Computed values

compound, symmetry, method, result, measured
Mn1 Te2, R-3m, r2SCAN, E_form -0.40 eV/atom, "Mn1 Te2 (Pa-3): formation enthalpy -124.7 kJ/mol, or -0.4308 eV/atom (powder, 298 K, EMF with liquid electrolyte)"
As2 K1 Ni1 V1, P4/nmm, r2SCAN, atomic volume 21.4 Å3/atom, -
Li2 Pt1 S2, Immm, r2SCAN+rVV10, atomic volume 18.0 Å3/atom, -
LiBeAlN2, P21/c, r2SCAN, volumetric mass density 2.60 g/cm3; decomposition energy ΔEd (compound minus competing phases) 46 meV/atom; cohesion energy 4.91 eV/atom, -
K3FeO4, Pnma, r2SCANh, calculated bandgap 1.82 eV, -
Tl4Au5Te4, P-1, PBEsol, atomic volume 27.8 Å3/atom, -
Ca4TiN4, P-1, PBE, net spin moment 0.00 μ_B/atom, -
V3MoC4, Pm-3m, PBE, volumetric mass density 6.57 g/cm3; decomposition energy ΔEd (compound minus competing phases) 141 meV/atom; cohesion energy 7.02 eV/atom; D(EF) 0.58 per eV per atom, -
YCuP2, P4/nmm, r2SCAN, calculated bandgap 0.00 eV, -
Ba5 Br2 O9 Ru2, P6_3/mmc, r2SCAN+rVV10, net spin moment 0.00 μ_B/atom, -
F6 Pd1 Sn1, R-3, PBE, atomic volume 15.6 Å3/atom, -
CsAu3O2, P-3m1, r2SCAN, net spin moment 0.00 μ_B/atom, -
Cs2CoO3, P-6m2, r2SCAN+U, E_form -1.24 eV/atom, -
Bi1 La3 Se3, P4/nmm, r2SCAN+rVV10, volumetric mass density 7.09 g/cm3; decomposition energy ΔEd (compound minus competing phases) 52 meV/atom; cohesion energy 5.34 eV/atom; D(EF) 0.52 per eV per atom, -
As2 Sn1 Te4, R-3m, r2SCAN+rVV10, calculated Eg^dir 0.33 eV, -
Ge1 Ta1 V1, P4/nmm, r2SCAN, atomic volume 15.2 Å3/atom, -